{"compound": "In3Al2Sb3As2", "space_group": "Cm", "system": "-2% biaxial strain in the (001) plane", "method": "MACE-MPA-0 (machine-learned potential)", "elastic strain energy [meV per atom]": 5.441, "mean in-plane stress σ_∥ (positive = tensile) [GPa]": -1.437}
{"compound": "Sr2TeSeV4O16", "space_group": "C2/m, #12", "system": "under 6 GPa pressure", "method": "r²SCAN", "conduction-band effective mass [m_e]": 1.23}
{"compound": "ZnGa2HfO6", "space_group": "P-6m2, #187", "method": "rev-vdW-DF2", "V/N [Å^3/atom]": 11.8}
{"compound": "Ag2HgSnSe4", "space_group": "Pmn21", "method": "PBEsol", "V/N [Å^3/atom]": 27.4, "measured": "volume = 27.13 Å³/atom (diffraction)"}
{"compound": "V5Mn4Cu", "space_group": "P4/mmm", "system": "on the lattice of Ti5Mn4Cu", "method": "vdW-DF-cx", "mean density of states in a window of roughly ±0.2 eV centred on E_F [states/eV per atom]": 0.673}
{"compound": "Zr7Rh6", "space_group": "R-3m", "method": "MACE-MPA-0 (machine-learned potential)", "VRH shear modulus G [GPa]": 54.91, "aggregate Young's modulus Y (VRH) [GPa]": 147.1, "elastic modulus C11 [GPa]": 251.6, "elastic modulus C12 [GPa]": 98.48, "elastic modulus C13 [GPa]": 106.9, "elastic modulus C33 [GPa]": 244.2}
{"compound": "ordered SnS0.4Se0.2Te0.4", "space_group": "R-3m, #166", "system": "under 8 GPa pressure", "method": "TM", "V/N [Å^3/atom]": 23.9}
{"compound": "Mo2Ni3Au3", "space_group": "Pmmn, #59", "system": "at the lattice parameters of Mo2Pd3Au3", "method": "r²SCAN", "mean density of states in a window of roughly ±0.4 eV centred on E_F [states/eV per atom]": 0.889, "spin polarization P close to the Fermi level [%]": 12.16, "largest single-site spin moment (m_max) [μ_B]": 2.023}
{"compound": "SiH2F2", "space_group": "C2/c, #15", "method": "DD-r2SCANH", "theoretical minimum direct band gap [eV]": 11.04}
{"compound": "In2SnF6", "space_group": "C2/m, #12", "method": "WC", "E_form [eV per atom]": -2.12}
{"compound": "Sc3Pd2GaSn3", "space_group": "P-6, #174", "method": "MACE-MPA-0 (machine-learned potential)", "bulk modulus K [GPa]": 88}
{"compound": "InCrFBrCl", "space_group": "Pmm2, #25", "system": "collinear AFM, moments changing sign from one (001) plane to the next", "method": "r²SCAN", "V/N [Å^3/atom]": 22.4}